Calculated properties

Pb3SnSe3Te (space group Amm2), -2% biaxial strain in the (001) plane / r²SCAN / distance from Sn to its farthest first-shell neighbor: 3.141 angstrom / strain along the (001) plane normal: 1.458 %
CoCrH6 (space group R-3) / PBEsol / calculated band gap E_g: 0.00 eV
Ag6Cu (space group No. 12), +1.8% shear, axes [100] and [010] / PBEsol (remark: doubtful) / near-Fermi-level density of states (DOS, window half-width ≈ 0.2 eV): 0.247 states/eV per atom
BaBiO3 (space group Pm-3m), at 2 GPa / HSE06 / volume: 16.3 A^3/atom [measured: BaBiO3 (C2/m) at ambient pressure: volume 16.42 Å³/atom (diffraction)]
UIr2Si2 (space group P4/nmm) / HSE06 (remark: not the ground state; doubtful: it includes the strain energy of another functional's geometry) / heat of formation: -1.17 eV/atom
SnSi5Ge6 (space group No. 21) / r²SCAN / heat of formation: 0.04 eV/atom
SrCaBeP2 (space group Cmc21) / r²SCAN / calculated density: 3.002 g/cm^3 / average distance from each atom to its closest neighbor: 2.574 angstrom / unit-cell edge length a: 4.027 angstrom / b-axis lattice constant: 15.70 angstrom / lattice parameter c: 6.951 angstrom / ⟨d⟩ from the Be site to its 4 NNs: 2.404 angstrom
SnPtS4 (space group No. 156), -3% (0001) biaxial strain, out-of-plane dimension fixed / GW (G₀W₀@PBEsol) / calculated E_g (direct): 2.119 eV
CrPt12Zn3 (space group No. 123), under biaxial strain of -1.5% in the (001) plane / r²SCAN / unit-cell edge length a: 3.837 angstrom / lattice parameter c: 15.85 angstrom / calculated density: 18.43 g/cm^3 / average distance from each atom to its closest neighbor: 2.713 angstrom / minimum first-shell coordination distance d_min of Zn: 2.713 angstrom / distance from Zn to its farthest first-shell neighbor: 2.790 angstrom
Nb3Co2Al3 (space group No. 189) / HSE06 (remark: without LO-TO splitting) / maximum zone-center phonon frequency (no LO-TO splitting): 332 1/cm
Cu2TiSe2Te (space group No. 44) / LDA / calculated band gap E_g: 0.25 eV
MgCd3Te4 (space group No. 7) / PBEsol / volume: 34.1 A^3/atom